O6Pb2SnTi in Amm2
functional: PBEsol
ρ: 8.585 g/cm³
mean distance to the closest neighbouring atom: 2.041 Å
a: 3.990 Å
unit-cell edge length b: 7.956 Å
c-axis length: 8.250 Å
mean distance between the tin site and the 6 closest atoms: 2.058 Å

HfO6Pb2Ti in P4/mmm
functional: LDA
a: 4.004 Å
c-axis length: 7.924 Å
ρ: 9.629 g/cm³
mean distance to the closest neighbouring atom: 2.121 Å

ordered Sn0.0625Si0.4375Ge0.5 in Cm, ε_biax = -2.4% in the (100) plane
functional: HSE06@PBE
computed direct gap E_g,dir: 0.903 eV

PdS5SeTa2, two-dimensional (2D) nanosheet, uniaxial strain of +3% parallel to the shortest primitive vector
functional: PBEsol
in-plane transverse strain: -0.414 %

WReO6 in Fm-3m
functional: PBE
mean atomic volume: 13.9 Å³/atom

C5Si4Ta in P3m1
functional: GFN1-xTB (tight binding)
K_0: 184 GPa

HfO7SnSr3 in I4mm
functional: WC
hole effective mass (harmonic mean over directions): 1.329 m0

LaBiTi2O6 in P4/mmm
functional: SevenNet-l3i5 (machine-learned potential)
lowest q = 0 optical phonon frequency ν_opt (minus sign if imaginary): -93.39 1/cm

ordered WS1.25Se0.75 in Pm, ε_biax = -1% in the (001) plane
functional: GFN1-xTB (tight binding)
mean atomic volume: 17.4 Å³/atom

C15 HfV2 in Fd-3m
functional: PET-OMAD-S (machine-learned potential)
mean atomic volume: 15.7 Å³/atom
measured: volume = 16.87 Å³/atom (diffraction)

K2NbO6Ta in P4/mmm, -2.4% [001] uniaxial strain
functional: PET-OMat-S (machine-learned potential)
remark: without LO-TO splitting
highest optical phonon frequency at Γ: 884 1/cm

Cd2Sn3O8 in C2/m
functional: MACE-MPA-0 (machine-learned potential)
mean atomic volume: 14.2 Å³/atom

CuSb2VO6 in P21/c
functional: PBE+U
a: 5.441 Å
unit-cell edge length b: 8.070 Å
c-axis length: 8.775 Å
∠(a, c) of the conventional cell: 127.7 degrees

F6KNaZn2 in Fm-3m, +1.5% [001] uniaxial strain
functional: PBE
electron effective mass: 0.45 m0

ordered W0.5Mo0.5S2, two-dimensional (2D) nanosheet, +1% in-plane biaxial strain
functional: LDA
computed band-gap energy: 1.75 eV

MnFe6Co in P4/mmm, -0.5% biaxial strain in the (001) plane
functional: PBE
net spin moment: 2.04 μB per atom